Computed values

According to PET-OMat-S (machine-learned potential), SrCo3Rh2P2 [Cm] has a Hill-averaged shear modulus G_H of 64.76 GPa, a polycrystalline Young's modulus (Hill) of 166.3 GPa, a highest Γ-point phonon frequency of the simulation cell of 403.5 1/cm, an energy relative to the composition-weighted average of SrRh₅P₂ and SrCo₅P₂ in their Immm forms of 12.36 meV atom⁻¹, a Voigt-Reuss-Hill Poisson ratio ν_VRH of 0.284 and a polycrystalline longitudinal sound velocity of 5.324 km s⁻¹. At the TM level, a neutral Fe vacancy (13-fold site) in Fe6BGe2 [P-62m] (27-atom cell, from the pure elements) (remark: doubtful: it includes the strain energy of another functional's geometry) shows an E_f of 1.33 eV. According to DFT (r2SCAN), a neutral S-on-Al antisite defect in SnAlS₂ [#166] (28-atom simulation cell) has a mean outward relaxation of the nearest neighbours around the defect of -0.010 Å and a largest displacement magnitude among host-lattice atoms of 0.058 Å. According to hybrid DFT (HSE06), the (010) surface of ScBiSe3 [P21/m] (5.9 Å film) has a surface energy σ of 0.61 J/m2. According to r2SCAN+rVV10, AlCuCr [#129] has an enthalpy of formation of -0.10 eV/atom. According to HSEsol, a (010) slab of CdSr₂TeO₆ [#12] (5.7 Å thick) has a theoretical E_g of 2.64 eV. In the lab, bulk CdSr2TeO6 (P21/c) shows a band gap of 3.8 eV (powder, diffuse reflectance). At the hybrid DFT (HSE06) level, Al incorporated on the Hg sublattice in Zn₂HgCdSe₄ [#6] (site fraction 1/4) shows a theoretical max. energy gap near E_F of 1.363 eV and a theoretical ε(lowest unoccupied) − ε(highest occupied) of 0.000 eV. According to DFT (r2SCAN), Sn incorporated on the Si sublattice in Ni₆SiSb [#123] (site fraction 1/4) has a mean density of states in a window of roughly ±0.4 eV centred on E_F of 0.631 states/eV per atom. At the DFT-PBEsol level, AuCu3-type Tl₃U shows a mean density of states in a window of roughly ±0.4 eV centred on E_F of 1.647 states/eV per atom and a maximum local spin moment of 2.572 μB. In experiments on it, the ordered moment is 1.6 μB (AuCu3 type, for U, neutron diffraction or Mössbauer). According to HSE06+D3(BJ), a neutral S vacancy (6-fold site) in Zr5P2S4 [R-3m] (33-atom cell) has a mean density of states in a window of roughly ±0.4 eV centred on E_F of 0.356 states/eV per atom. According to hybrid DFT (HSE06), NiCo₂W₃Ti₆ [#65] has a theoretical E_g of 0.00 eV. According to rVV10, P substituting for Se (site 3 of 3) in Hf3Sn2S7Se3 [P3m1] (1 in 9) (remark: doubtful: the moment doesn't fit the electron count, so bands are partly filled on this k-mesh) has a total magnetic moment per cell of 0.750 μB and a maximum local spin moment of 0.140 μB. At the r2SCAN+rVV10 level, a neutral vacant Ge site (site 1 of 3) in Cr₆ZrGe₆ [#191] (39-atom simulation cell) shows a mean density of states in a window of roughly ±0.4 eV centred on E_F of 0.718 states/eV per atom. At the TM level, Mo substituting for In in rock-salt InAs [Fm-3m] (1 in 16) (remark: doubtful: it includes the strain energy of another functional's geometry) shows a substitution energy of 0.63 eV. According to SCAN+rVV10, a (001) slab of Sn₃Pd₄Mg₂ [#12] (9.1 Å thick) (remark: doubtful: it includes the strain energy of another functional's geometry) has a surface energy σ of 1.02 J/m2. At the BLYP level, a neutral vacant O site (6-fold site) in a sheet of H₂Cd₂O₃ (28-atom simulation cell) shows an electron affinity (EA) of 1.58 eV. At the r2SCAN+D3(BJ) level, P incorporated on the Se sublattice in Sb₂S₂Se [#166] (site fraction 1/7) shows a cell length a of 3.917 Å, a lattice parameter c of 28.06 Å, an average of the 6 shortest interatomic distances from the doping site of 2.817 Å and a relative change in volume per atom of -1.186 %. According to r2SCAN-L, CoRuSc₂ [#123] has a mean density of states in a window of roughly ±0.2 eV centred on E_F of 0.534 states/eV per atom. At the DFT (r2SCAN) level, the (100) surface of FeRh2Co [I-4m2] (7.3 Å film) shows a net magnetic moment μ of 1.70 Bohr magnetons per atom. At the MACE-MPA-0 (machine-learned potential) level, Zr3FeCo2Ga3 [P-62m] shows an enthalpy of formation of -0.51 eV/atom. At the mBEEF level, Ti₇HfC₄N₄ [#160] shows a mean density of states in a window of roughly ±0.4 eV centred on E_F of 0.283 states/eV per atom. According to hybrid DFT (HSE06), neutral O in an interstitial position in Pd₉Ta₂Te [#123] (vs. pure elements, 24 atoms/cell) (remark: doubtful: it includes the strain energy of another functional's geometry) has an E_f of -0.66 eV. At the DFT-PBEsol level, NbTiO₄ [#51] (remark: doubtful) shows a minimum optical phonon frequency ω_min at the Γ point (imaginary modes negative) of 26.88 1/cm. At the r2SCAN+D3(BJ)-ATM level, a (010) slab of CdCu₂SiS₃Se [#8] (15.5 Å thick) shows an ionisation energy of 5.68 eV. According to r2SCAN+rVV10, W₂Nb₂S₅Se₃ [#6] has a mean density of states in a window of roughly ±0.4 eV centred on E_F of 0.473 states/eV per atom. According to hybrid DFT (HSE06), Sb substituting for Ti in alpha-Ti [P63/mmc] (1 in 36) has a mean density of states in a window of roughly ±0.4 eV centred on E_F of 0.710 states/eV per atom. According to PET-OMat-S (machine-learned potential), the (001) surface of BaIn3Bi2 [C2/m] (7.9 Å film) has a surface energy σ of 0.23 J/m2. According to DFT (LDA), Sn incorporated on the Si sublattice in PtCaSi [#198] (site fraction 1/16) has a mean density of states in a window of roughly ±0.4 eV centred on E_F of 0.321 states/eV per atom. According to hybrid DFT (HSE06), Si incorporated on the S sublattice in orthorhombic GeS [#62] (25% Si doping) has a theoretical ε(lowest unoccupied) − ε(highest occupied) of 0.000 eV. According to HISS, the (001) surface of Cd2SSe [Pmmn] (7.8 Å film) has an ionisation energy of 5.73 eV. According to DFT (r2SCAN), a neutral Ga-on-Ni antisite (site 3 of 4) in Ni9ZnGa2 [P4/mmm] (48-atom cell) has a mean density of states in a window of roughly ±0.4 eV centred on E_F of 0.707 states/eV per atom, a spin polarisation in the vicinity of the Fermi level of -48.41 %, a total magnetic moment per cell of 11.36 μB and a maximum local spin moment of 0.530 μB. According to DFT (LDA), Au incorporated on the Ag sublattice in AgZr₂Se₄ [#141] (site fraction 1/4) (remark: doubtful: it includes the strain energy of another functional's geometry) has a substitution energy of 0.37 eV.